First-principles data

As measured, SiO2 (P3221) has a volume of 12.58 Å³/atom (298 K, diffraction).
Task: estimate the mBEEF result for β-cristobalite SiO2 (I-42d).
Answer: atomic volume 15.2 Å^3/atom

Task: estimate the PET-OMAD-S (machine-learned potential) result for tetragonal Ag5In (P4/mmm).
Answer: heat of formation 0.02 eV per atom

Task: estimate the optPBE-vdW result for LaAuN (P4/nmm).
Answer: heat of formation -1.02 eV per atom

Task: estimate the DFT-r2SCAN result for orthorhombic Na2InGaH4 (Amm2).
Answer: theoretical Eg^dir 1.214 eV

Q: What does DFT-r2SCAN give for cubic LiYAuGa (F-43m)?
A: The crystal density is 8.261 g/cm^3, the average nearest-neighbour interatomic distance is 2.871 Å, the lattice constant a is 6.631 Å and the mean bond length between the Ga site and its 8 nearest neighbours is 2.871 Å.

Task: estimate the optPBE-vdW result for tetragonal Ca2HFCl2 (P-4m2).
Answer: elastic constant C13 39.17 GPa, elastic constant C33 52.19 GPa, elastic constant C44 32.65 GPa, Poisson's ratio (Hill) 0.272, longitudinal sound speed in the polycrystalline material 5.561 km s⁻¹ and speed of sound (shear waves, polycrystal) 3.110 km s⁻¹

Q: What does GFN1-xTB (tight binding) give for tetragonal SnSi2Ge3 (I-4m2) (-1% [001] uniaxial strain)?
A: The ΔE vs. the undeformed cell is 0.452 meV atom⁻¹ and the σ_uniaxial (tensile > 0) is -0.584 GPa.

Task: estimate the DFT-r2SCAN result for orthorhombic SnHg2Se2Te (Imm2) (remark: doubtful: it relaxed to a cell whose proportions differ from the given one's by over 8%).
Answer: bulk modulus 23 GPa

Task: estimate the DFT-PBEsol result for rhombohedral LaRhNiZn (R3m).
Answer: atomic volume 18.5 Å^3/atom

Q: What does r2SCAN+SOC give for rhombohedral IrPt3Rh4 (R-3m) (under an applied pressure of 1.5 GPa)?
A: The average DOS within approximately ±0.2 eV of the Fermi level is 1.421 states/eV per atom.

Q: What does r2SCAN+D3(BJ)-ATM give for monoclinic Bi2TlO4F (C2/m)?
A: The lowest zone-centre optic mode frequency (negative when imaginary) is 51.82 1/cm, the relative permittivity εr (electronic contribution, averaged over directions) is 5.943 and the direction-averaged n(0) is 2.438.

Task: estimate the DFT-PBEsol result for tetragonal Sr3STe2 (I4/mmm).
Answer: bulk modulus 39 GPa

Q: What does AM05 give for orthorhombic K2NaH2F (Cmcm) (remark: doubtful: it includes the strain energy of another functional's geometry)?
A: The alloy formation enthalpy from the I4/mmm parent compounds K3H2F and Na3H2F is 24.97 meV atom⁻¹.

Q: What does mBEEF give for trigonal Cd5HgTe6 (P31m) (remark: doubtful: it includes the strain energy of another functional's geometry)?
A: The heat of formation is -0.50 eV per atom.

Q: What does DFT (LDA) give for orthorhombic Sc3AlN4 (Cmmm) (remark: doubtful: the gap is so narrow that the bands may be crossed or inverted)?
A: The theoretical Eg^dir is 0.092 eV.

Q: What does PET-OMAD-S+D3(BJ) (machine-learned potential) give for rhombohedral Sr4N2HBr (R-3m)?
A: The atomic volume is 20.5 Å^3/atom.

Q: What does SevenNet-0 (machine-learned potential) give for orthorhombic SrLuAgSe3 (Cmcm)?
A: The heat of formation is -1.49 eV per atom.

Task: estimate the HISS result for MoIr3 (P63/mmc).
Answer: average DOS within approximately ±0.2 eV of the Fermi level 0.386 states/eV per atom

Q: What does GAM give for monoclinic Ba3RaPd2O6 (C2)?
A: The atomic volume is 19.0 Å^3/atom.

Task: estimate the DFT-r2SCAN result for Ca2TeF2 (I4/mmm).
Answer: heat of formation -3.28 eV per atom

Q: What does DFT-r2SCAN give for orthorhombic MgAlAsO (Pca2_1)?
A: The theoretical Eg is 1.85 eV.

As measured, unstrained PbO (tetragonal, P4/nmm) has a band gap of 1.9 eV (indirect).
Q: What does r2SCANh give for orthorhombic PbO (Pnma) ((100) in-plane biaxial strain of -3%, no out-of-plane cell relaxation)?
A: The theoretical Eg is 2.47 eV.

Task: estimate the DFT-HSE06 result for hexagonal RuRh (P-6m2).
Answer: average DOS within approximately ±0.2 eV of the Fermi level 0.785 states/eV per atom and Fermi-surface average of vF 6.566 10⁵ m/s

Task: estimate the GAM result for hexagonal Sc3CoAl3Ge2 (P-62m).
Answer: atomic volume 16.6 Å^3/atom